MgCdZnO3 [Cm]
functional: SevenNet-l3i5 (machine-learned potential)
heat of formation: -1.67 eV/atom

NbSi4C5 [P3m1, no. 156]
functional: PET-OMAD-S (machine-learned potential)
heat of formation: -0.09 eV/atom

strontium manganese vanadium oxide SrMn2VO6 [C2/m, no. 12]
functional: PBE+U
heat of formation: -2.38 eV/atom

magnesium cadmium oxide Mg5CdO6 [C2/m, no. 12]
functional: PBE
heat of formation: -2.39 eV/atom

Mn-Co compound MnCo7 [P4/mmm, no. 123]
functional: r2SCAN
remark: doubtful: it includes the strain energy of another functional's geometry
heat of formation: 0.02 eV/atom

Cr2Mo2CN3 [P-3m1, no. 164]
functional: MACE-MPA-0 (machine-learned potential)
heat of formation: -0.34 eV/atom

gold indium antimonide AuIn8Sb [C222, no. 21]
functional: PET-OMat-S (machine-learned potential)
heat of formation: -0.07 eV/atom

ordered In0.75Ga0.25 [Cmmm, no. 65]
functional: PET-OMAD-S (machine-learned potential)
remark: doubtful: it relaxed to a cell whose proportions differ from the given one's by over 8%
heat of formation: 0.03 eV/atom

delta′-dititanium nitride
functional: PBE+rVV10L
remark: doubtful: it includes the strain energy of another functional's geometry
heat of formation: -1.36 eV/atom
experiment: Ti2N (P42/mnm): formation enthalpy = -397.4 kJ/mol (handbook value quoted as experimental)

NbPtTe4 [P2/m]
functional: PBE+D3(BJ)
heat of formation: -0.24 eV/atom

cadmium cobalt oxide CdCoO3 [P4/mmm, no. 123], relaxed from P4/mbm
functional: PBEsol
heat of formation: -0.77 eV/atom

CdCuO2 [P4/mmm]
functional: PBE
heat of formation: -0.59 eV/atom

magnesium silicon arsenide (MgSiAs2) [Pna21, no. 33]
functional: TPSS
heat of formation: -0.34 eV/atom

titanium monosilicide (TiSi) [Pm-3m, no. 221]
functional: PBEsol
heat of formation: -0.35 eV/atom
experiment: TiSi (orthorhombic, Pnma): formation enthalpy = -0.85 eV/atom

silver beryllium antimonide AgBeSb [P63mc, no. 186]
functional: LAK
heat of formation: 0.25 eV/atom

Ba2NiWO6 [Fm-3m]
functional: r2SCAN
remark: doubtful: it includes the strain energy of another functional's geometry
heat of formation: -2.63 eV/atom

Sn2CSi2 [R3m, no. 160]
functional: PBEsol
heat of formation: 0.64 eV/atom

HfZr2SiO8 [I-4]
functional: PBE
heat of formation: -3.27 eV/atom

AuRbC2N2 [R-3, no. 148]
functional: SevenNet-0 (machine-learned potential)
heat of formation: -0.17 eV/atom

HfAuGa [P-6m2]
functional: AM05
remark: doubtful: it includes the strain energy of another functional's geometry
heat of formation: -0.56 eV/atom

ordered W0.5Mo0.5STe [P-6m2, no. 187]
functional: MACE-MPA-0+D3(BJ) (machine-learned potential)
heat of formation: -0.53 eV/atom

thulium osmium iron silicide Tm2Os2FeSi10 [P4/mbm, no. 127]
functional: PBE
heat of formation: -0.20 eV/atom

cobalt zinc indium oxide Co2Zn2In2O7 [P63/mmc, no. 194]
functional: PBE+U
heat of formation: -1.65 eV/atom

CuInSe2 [P3m1]
functional: LDA
heat of formation: -0.35 eV/atom
experiment: CuInSe2 (I-42d): formation enthalpy = -200 kJ/mol